According to MACE-MPA-0 (machine-learned potential), Cu$_{12}$Mn$_3$Sc (P4/mmm) (remark: not the ground state) has a cell volume per atom of 13.2 A^3/atom. According to PBEsol, WLiAgO$_4$ (C2) (chemically ordered, C2) has a formation energy from the elements of -1.47 eV/atom. At the HSE06 level, AlGa$_3$As$_3$Sb (R3m) (-1.2% (0001) biaxial strain) shows a computed bandgap energy of 0.72 eV. According to optB88-vdW, Cu$_4$I$_3$Cl (P$\bar{4}$3m) (-0.5% (001) biaxial strain) has a CBM effective mass of 0.17 m0. According to evGW0@r2SCAN, Bi3GaS3Te3 (Pm) has a computed bandgap energy of 1.14 eV. According to PBEsol+D3(BJ), NpSi$_3$ (P4/mmm) (+2.4% (001) biaxial strain) has a N(E) within ~0.4 eV of E$_F$ of 1.106 states/eV per atom, a largest on-site spin moment of 2.131 μB, an E$_{strain}$ of 16.01 meV atom⁻¹ and an average in-plane stress (tensile positive) of 6.658 GPa. At the PBEsol+D3(BJ) level, Ag6ZnGa (P4/mmm) shows a N(E) within ~0.2 eV of E$_F$ of 0.304 states/eV per atom. At the B3LYP level, Ca$_4$Cs$_4$AsPSb$_2$ (C2) shows a computed bandgap energy of 2.66 eV. At the WC level, 3R beta-CuCNS (+1.6% strain along [11$\bar{2}$0], no Poisson relaxation) shows a direction-averaged hole mass m$_h$ (harmonic mean) of 0.781 m0. According to r2SCAN+D3(BJ), CFN (Imm2) has a cell parameter along the c axis of 5.348 Å, a ρ of 1.564 g/cm3 and an average distance from each atom to its closest neighbor of 1.187 Å. At the PBEsol level, HfTi4N (C2/c) (+3.6% biaxial strain in the (010) plane, other dimensions held) shows a N(E) within ~0.4 eV of E$_F$ of 1.021 states/eV per atom, an E$_{strain}$ of 35.53 meV atom⁻¹ and an average in-plane stress (tensile positive) of 9.720 GPa. At the r2SCAN+SOC level, V$_2$Zr$_2$C$_3$N (R$\bar{3}$m) shows a cell volume per atom of 10.7 A^3/atom. According to DD-r2SCANH, CBrN (Pmmn) (+0.8% (010) biaxial strain) has a computed bandgap energy of 8.70 eV. At the rev-vdW-DF2 level, C8H6As2O2Te4 (P-1) (at 1.5 GPa) shows a N(E) within ~0.4 eV of E$_F$ of 0.131 states/eV per atom. At the SCAN level, AlCuS$_2$ (P4$_2$/m) (remark: doubtful: it includes the strain energy of another functional's geometry) shows a formation energy from the elements of -0.84 eV/atom. According to r2SCAN+SOC, TiAl$_2$N$_3$ (Cmmm) has a N(E) within ~0.4 eV of E$_F$ of 0.185 states/eV per atom. At the r2SCAN level, Sr5N2Se2 (C2/m) (at 4 GPa) shows a direction-averaged hole mass m$_h$ (harmonic mean) of 1.183 m0. According to PBEsol+DMFT, hexagonal MoP (+2% (11$\bar{2}$0) biaxial strain) has a maximum PM-phase persistent d-shell moment of 0.056 μB, a max. instantaneous d moment of 1.724 μB and a QP mass enhancement of 1.092. According to PBEsol, γ-Ni$_2$SiO$_4$ (-0.5% uniaxial deformation along [111]) has a CBM effective mass of 0.96 m0. At the r2SCAN+D3(BJ) level, C7H5NO5 (P-1) shows a cell volume per atom of 9.6 A^3/atom. Experiment gives C7H5NO5 (P-1) a volume of 9.91 Å³/atom (120 K, diffraction). At the r2SCAN level, Zn$_7$CaO$_{12}$ (Im$\bar{3}$) shows a N(E) within ~0.4 eV of E$_F$ of 0.704 states/eV per atom. According to LDA, Ni$_3$Co (I4/mmm) has a bulk modulus of 259 GPa. According to r2SCAN, NiTiLa$_2$O$_6$ (R$\bar{3}$) (remark: doubtful) has a CBM effective mass of 1.17 m0. At the HSE06 level, TiCs$_2$I$_3$Cl$_3$ (Fmm2) shows a cell volume per atom of 39.9 A^3/atom.